Computed values

At the SevenNet-l3i5 (machine-learned potential) level, TaCrBa₂O₆ (Fm3̄m) (remark: not the ground state) shows a highest Gamma-point phonon wavenumber of the calculated cell of 763.1 cm⁻¹.

According to BLYP, Al₃NPAs (Imm2) (at 2.5 GPa) has a calculated Eg^dir of 0.617 eV.

At the MS2 level, Zn₃Se₂Te (Imm2) (remark: doubtful: it includes the strain energy of another functional's geometry) shows a formation energy per atom of -0.56 eV atom⁻¹.

At the r²SCAN level, ordered LuTa₀.₅Nb₀.₅Se₄ (C2) shows a crystal density of 7.175 g/cm3, an average nearest-neighbour interatomic distance of 2.562 angstrom, a lattice constant a of 8.088 angstrom, a unit-cell parameter b of 14.03 angstrom, a c-axis lattice parameter of 6.394 angstrom and a ∠(a, c) of the conventional cell of 126.8 degrees.

According to HSE03, InAlMn (Imma) (remark: not the ground state) has an average volume per atom of 21.1 A^3/atom.

According to r²SCAN, Ni₅Fe (P6̄m2) has a formation energy per atom of 0.01 eV atom⁻¹.

According to PET-OMAD-S (machine-learned potential), TlLi₃ (Fm3̄m) has an average volume per atom of 17.9 A^3/atom. As measured, it has a volume of 18.55 Å³/atom (diffraction).

According to DFT-LDA, Pb6SSe4Te (P3m1) has an average volume per atom of 27.4 A^3/atom.

According to HSE, Mo₂TiCN₂ (P3m1) has a spin polarisation in the vicinity of the Fermi level of -57.35 %, a GH of 236.2 GPa, a Young's modulus (Voigt–Reuss–Hill average) of 577.8 GPa, an elastic stiffness c11 of 663.4 GPa, an elastic stiffness c12 of 208.0 GPa and an elastic stiffness c13 of 136.5 GPa.

At the HSE level, AgCuHf₂ (Cmm2) shows a DOS within ~0.4 eV of EF of 0.434 states/eV per atom and an excess enthalpy over a mechanical mixture of P4/nmm HfCu and P4/nmm HfAg of 12.13 meV atom⁻¹.

At the GGA-PBEsol level, LaSi₄Ge (Cm) shows a K0 of 87 GPa.

According to rev-vdW-DF2, MgBaAsF (P4/nmm) has an average volume per atom of 23.7 A^3/atom.

According to MACE-MPA-0 (machine-learned potential), InB₃P₂Sb₂ (C2) has a GH of 27.05 GPa, a Young's modulus (Voigt–Reuss–Hill average) of 73.75 GPa, a Voigt-Reuss-Hill Poisson ratio ν_VRH of 0.363, a Vickers hardness predicted by an empirical model of 4.084 GPa, an aggregate compressional wave velocity VP of 4.903 km s⁻¹ and a vt (polycrystal) of 2.272 km s⁻¹.

At the PBEsol+D3(BJ) level, B4 magnesium selenide shows a calculated Eg^dir of 2.655 eV. In the lab, MgSe (zinc blende, F-43m) shows a band gap of 4.05 eV (300 K).

According to r²SCAN, SnNi₈ (I4/mmm) (+3% biaxial strain in the (001) plane) has an average volume per atom of 11.7 A^3/atom.

At the HSE12s level, Zn₂SrO₃ (Cmmm) shows a calculated Eg^dir of 2.933 eV.

At the rMGGAC level, ZnTe (zinc telluride) (R3̄m) shows a calculated Eg^dir of 1.839 eV. In experiments on ZnTe (F-43m), the band gap is 2.26 eV (298 K).

At the PET-MAD-S 1.6 (machine-learned potential) level, CuPt-type GaAs₀.₅Sb₀.₅ (+1.5% biaxial strain in the (0001) plane) shows an average volume per atom of 26.4 A^3/atom.

At the r²SCAN level, Cu₇Co (Fm3̄m) (remark: not the ground state) shows a net magnetic moment μ of 0.23 μ_B/atom.

According to HSE, B₂NP (P3m1) has a calculated band gap of 1.07 eV.

According to r²SCAN, SrCaTi2N4 (P4mm) has a formation energy per atom of -1.65 eV atom⁻¹.

At the PBEsol+DMFT level, AlV₂O (P6₃/mmc) shows a largest persistent d-electron local moment in the paramagnet of 0.425 μB, a largest instantaneous d-shell moment m_inst of 1.873 μB and a quasiparticle mass renormalisation of 1.628.

At the r²SCAN+rVV10 level, InRu₃Ti₂ (P4/mmm) shows a DOS within ~0.2 eV of EF of 0.460 states/eV per atom.

At the GGA-PBEsol level, tetragonal GeP (I4mm) shows a 300 K lattice-scattering resistivity in the basal plane of 3.922 μΩ·cm, a phonon resistivity ρph parallel to c at T = 300 K of 28.74 μΩ·cm, a λe-ph of 0.333 and a conduction-electron mean free path at 300 K of 20.42 nm.

At the r²SCAN level, Cu₃InO₂ (R3̄m) (at 5 GPa) shows an average volume per atom of 14.6 A^3/atom.

At the DFT-LDA level, Mg₂SrP₂ (P3̄m1) shows a calculated band gap of 1.34 eV.

At the HSE level, Co₂YP₂ (I4/mmm) shows a net magnetic moment μ of 0.36 μ_B/atom.

According to GGA-PBEsol, Al₅Ta₃ (Pmmm) has a room-temperature resistivity of 23.5 μΩ·cm.

According to GGA-PBEsol, LaY3Te4F4 (P2/m) (remark: doubtful: the cell and its end members may not have kept one structure) has an excess enthalpy over a mechanical mixture of R3̄m LaTeF and R3̄m YTeF of 40.52 meV atom⁻¹.

According to GGA-PBEsol, La₂Si₂Te (R3̄m) has a room-temperature resistivity of 25.6 μΩ·cm.

According to DFT-LDA, CuAu-ordered copper indium disulfide (P4̄m2) has a lowest zone-center optical phonon frequency (negative if imaginary) of 68.40 cm⁻¹.

At the DSH level, Li10N3Br (P-6m2) (+1% biaxial strain in the (0001) plane) shows a calculated band gap of 3.13 eV.